## PbZnTe₂ (P-4m2)
PBEsol results
mass per unit volume: 6.119 g/cm3
avg. NN distance rNN: 2.765 Å
lattice constant a: 4.481 Å
cell length c: 7.132 Å
mean Pb-site bond distance (CN = 4): 3.102 Å

## cubic double perovskite barium zinc tungstate
PBEsol results
mass per unit volume: 7.747 g/cm3
avg. NN distance rNN: 2.137 Å
lattice constant a: 8.100 Å
mean Zn-site bond distance (CN = 6): 2.119 Å
measured: a = 8.116 Å

## TaPO₅ (C2/c)
r²SCAN results
mass per unit volume: 5.464 g/cm3
avg. NN distance rNN: 1.641 Å
lattice constant a: 7.450 Å
unit cell dimension b: 7.378 Å
cell length c: 7.422 Å
interaxial angle β in the conventional cell: 119.6 °

## WMoO₄ (Cmmm)
PBE results
mass per unit volume: 8.509 g/cm3
avg. NN distance rNN: 1.978 Å
lattice constant a: 7.007 Å
unit cell dimension b: 7.038 Å
cell length c: 2.721 Å
mean Mo-site bond distance (CN = 6): 2.039 Å

## Ga₄Te₂SeS (P3m1)
PBE+D3(BJ) results
remark: doubtful
mass per unit volume: 5.057 g/cm3

## ZrNb₄N₅ (I4/mmm)
LDA results
mass per unit volume: 8.333 g/cm3
avg. NN distance rNN: 2.167 Å
lattice constant a: 3.102 Å
cell length c: 22.07 Å
mean Nb-site bond distance (CN = 6): 2.204 Å

## rock-salt titanium(III) nitride (Fm-3m)
PBE results
mass per unit volume: 5.357 g/cm3
avg. NN distance rNN: 2.125 Å
lattice constant a: 4.249 Å
mean Ti-site bond distance (CN = 6): 2.125 Å
measured: density 5.4 g/cm³ (face-centred cubic, 298 K), a = 4.244 Å

## InTaN₂F₂ (P-4m2)
PBE results
mass per unit volume: 8.381 g/cm3
avg. NN distance rNN: 2.098 Å
lattice constant a: 3.630 Å
cell length c: 5.439 Å
mean In-site bond distance (CN = 4): 2.131 Å

## anatase HfO2 (I41/amd)
PBEsol results
mass per unit volume: 8.468 g/cm3
avg. NN distance rNN: 2.047 Å
cell length c: 10.49 Å
mean Hf-site bond distance (CN = 6): 2.071 Å
measured: HfO2 (phase not stated): density 10.2 g/cm³

## Ru5Co4Ni (P4/mmm)
PBEsol results
mass per unit volume: 11.09 g/cm3
avg. NN distance rNN: 2.499 Å
lattice constant a: 2.987 Å
cell length c: 13.42 Å
mean Ru-site bond distance (CN = 8): 2.503 Å

## Ti4SSe6Te (Pm)
PBE+D3(BJ) results
mass per unit volume: 5.333 g/cm3
avg. NN distance rNN: 2.532 Å
lattice constant a: 6.014 Å
unit cell dimension b: 3.420 Å
cell length c: 12.49 Å
interaxial angle β in the conventional cell: 90.01 °

## CaGa2 (R-3m)
PBEsol results
mass per unit volume: 4.110 g/cm3
avg. NN distance rNN: 2.696 Å
lattice constant a: 4.262 Å
cell length c: 27.66 Å
mean Ga-site bond distance (CN = 3): 2.544 Å

## ZrTaWC3 (P-3m1), P-3m1 order with 33% unlike pairs
PBEsol results
mass per unit volume: 12.18 g/cm3
avg. NN distance rNN: 2.216 Å
lattice constant a: 3.163 Å
cell length c: 15.49 Å

## Sn2Ge5C (R3m)
r²SCAN results
mass per unit volume: 5.642 g/cm3
avg. NN distance rNN: 2.352 Å
lattice constant a: 3.979 Å
cell length c: 39.45 Å
mean C-site bond distance (CN = 4): 2.288 Å

## Cr₂MoO₉ (Cmmm)
PBEsol results
mass per unit volume: 3.586 g/cm3
avg. NN distance rNN: 1.802 Å
lattice constant a: 6.948 Å
unit cell dimension b: 12.50 Å
cell length c: 3.669 Å
mean Cr-site bond distance (CN = 6): 1.802 Å

## Cu3Au-type La₃In, -1% (110) biaxial strain
PBE results
mass per unit volume: 6.825 g/cm3
avg. NN distance rNN: 3.554 Å
minimum first-shell coordination distance d_min of La: 3.554 Å
maximum distance from La to its first-shell neighbors: 3.619 Å
perpendicular strain ε⊥ along the (110) normal: 0.802 %

## Sn (Pm-3m)
r²SCAN results
mass per unit volume: 6.887 g/cm3
avg. NN distance rNN: 3.059 Å
lattice constant a: 3.059 Å
mean Sn-site bond distance (CN = 6): 3.059 Å
measured: Sn (body-centred tetragonal, I41/amd): density 7.28 g/cm³

## Sc3AlN4 (C2/m)
r²SCAN results
mass per unit volume: 4.229 g/cm3
avg. NN distance rNN: 2.134 Å
lattice constant a: 9.859 Å
unit cell dimension b: 4.428 Å
cell length c: 8.746 Å
interaxial angle β in the conventional cell: 116.3 °

## ZrPt3S4Se4 (P2/m)
rVV10 results
mass per unit volume: 7.156 g/cm3
avg. NN distance rNN: 2.526 Å
lattice constant a: 6.257 Å
unit cell dimension b: 3.708 Å
cell length c: 11.21 Å
interaxial angle β in the conventional cell: 91.33 °

## Li₃TaSe₂Te₂ (Cc)
PBEsol results
mass per unit volume: 3.956 g/cm3
avg. NN distance rNN: 2.519 Å
lattice constant a: 15.12 Å
unit cell dimension b: 9.006 Å
cell length c: 9.019 Å
interaxial angle β in the conventional cell: 122.8 °

## Hg3Bi2 (Pn-3m)
PBEsol results
mass per unit volume: 10.13 g/cm3
avg. NN distance rNN: 3.006 Å
lattice constant a: 6.941 Å
mean Hg-site bond distance (CN = 4): 3.006 Å

## Cr4GaS8 (F-43m)
PBE results
mass per unit volume: 3.650 g/cm3
avg. NN distance rNN: 2.328 Å
lattice constant a: 9.906 Å
mean Cr-site bond distance (CN = 6): 2.399 Å

## AgCuIn₂Se₄ (Fmm2)
PBE results
mass per unit volume: 5.487 g/cm3
avg. NN distance rNN: 2.521 Å

## W₂PtGa₅ (P4/mmm)
PBEsol results
mass per unit volume: 12.50 g/cm3
avg. NN distance rNN: 2.680 Å
lattice constant a: 3.791 Å
cell length c: 8.423 Å
mean Ga-site bond distance (CN = 12): 2.789 Å